We ran PBE+U on GdNi2Ge (P63/mmc) and found that its lattice parameter a is 5.274 Å and its length of lattice vector c is 15.73 Å.

We ran DFT (PBE) on Sr2HfTiO6 (Amm2, no. 38) ((001) in-plane biaxial strain of -2%) and found that its lattice parameter a is 7.841 Å, its unit-cell parameter b is 5.650 Å, its length of lattice vector c is 5.910 Å, its volumetric mass density is 6.312 g/cm^3, its ⟨dNN⟩ is 2.073 Å and its shortest center-to-vertex distance in the Hf coordination polyhedron is 2.017 Å.

When alpha-ZrSi (Pnma, no. 62) ((001) in-plane biaxial strain of +1.5%) is calculated with DFT (PBEsol), the lattice parameter a is 7.049 Å, the unit-cell parameter b is 3.828 Å, the length of lattice vector c is 5.239 Å, the volumetric mass density is 5.605 g/cm^3, the ⟨dNN⟩ is 2.605 Å and the shortest center-to-vertex distance in the Si coordination polyhedron is 2.481 Å. When ZrSi (Pnma) is measured, a = 6.993, b = 3.784, c = 5.3 Å (powder, Debye-Scherrer XRD, on the paper's own axes). When unstrained ZrSi (FeB type, Pnma) is measured, the density is 5.65 g/cm³ (x-ray).

We ran PBE+D3(BJ) on Mo2S3Se (P3m1, no. 156) (uniaxially strained by +1% along [1-100]) and found that its lattice parameter a is 3.201 Å, its length of lattice vector c is 12.21 Å, its volumetric mass density is 5.657 g/cm^3, its ⟨dNN⟩ is 2.421 Å, its shortest center-to-vertex distance in the Mo coordination polyhedron is 2.397 Å and its longest Mo–X distance (X = first-shell neighbor) is 2.526 Å.

When Ga3AlO6 (Cm, no. 8) ((010) in-plane biaxial strain of -0.75%) is calculated with DFT (PBEsol), the lattice parameter a is 12.11 Å, the unit-cell parameter b is 3.038 Å, the length of lattice vector c is 5.724 Å, the volumetric mass density is 5.390 g/cm^3, the ⟨dNN⟩ is 1.830 Å and the shortest center-to-vertex distance in the Al coordination polyhedron is 1.772 Å.

When AgCu2Sn (Pm) (-1.6% uniaxial strain along [010]) is calculated with DFT (LDA), the lattice parameter a is 4.818 Å, the unit-cell parameter b is 4.254 Å, the length of lattice vector c is 5.787 Å, the volumetric mass density is 9.908 g/cm^3, the ⟨dNN⟩ is 2.624 Å and the shortest center-to-vertex distance in the Cu coordination polyhedron is 2.557 Å.

We ran DFT (LDA) on Ta3Mo (P4/mmm, no. 123) ((001) in-plane biaxial strain of -1.5%) and found that its lattice parameter a is 4.483 Å, its length of lattice vector c is 3.272 Å, its volumetric mass density is 16.13 g/cm^3, its ⟨dNN⟩ is 2.775 Å, its shortest center-to-vertex distance in the Mo coordination polyhedron is 2.775 Å and its longest Mo–X distance (X = first-shell neighbor) is 2.775 Å.

When SbVS4 (P-6m2) (spins alternating (0001) planes) is calculated with PBE+D3(BJ), the lattice parameter a is 3.349 Å, the length of lattice vector c is 11.85 Å, the volumetric mass density is 4.341 g/cm^3 and the ⟨dNN⟩ is 2.506 Å.

We ran DFT (PBEsol) on SiC (Cm, no. 8) and found that its lattice parameter a is 9.948 Å, its unit-cell parameter b is 2.872 Å, its length of lattice vector c is 6.231 Å, its volumetric mass density is 3.011 g/cm^3, its ⟨dNN⟩ is 1.780 Å and its angle β between the conventional lattice vectors a and c is 96.52 degrees. In the lab, SiC (α, P63mc) shows a density of 3.2 g/cm³ (ceramic, sintered).

We ran DFT (r2SCAN) on Ge2SeTe (P4/mmm, no. 123) and found that its lattice parameter a is 4.105 Å, its length of lattice vector c is 5.807 Å, its volumetric mass density is 5.970 g/cm^3, its ⟨dNN⟩ is 2.903 Å, its shortest center-to-vertex distance in the Te coordination polyhedron is 2.903 Å and its longest Te–X distance (X = first-shell neighbor) is 2.903 Å.

We ran DFT (PBE) on Hf3ZrN4 (C2/m, no. 12) and found that its lattice parameter a is 10.68 Å, its unit-cell parameter b is 3.213 Å, its length of lattice vector c is 5.579 Å, its volumetric mass density is 12.03 g/cm^3, its ⟨dNN⟩ is 2.259 Å and its angle β between the conventional lattice vectors a and c is 100.1 degrees.

When InB5As2Sb4 (P3m1, no. 156) is calculated with DFT (r2SCAN), the lattice parameter a is 3.745 Å, the length of lattice vector c is 18.71 Å, the volumetric mass density is 5.886 g/cm^3 and the ⟨dNN⟩ is 2.228 Å.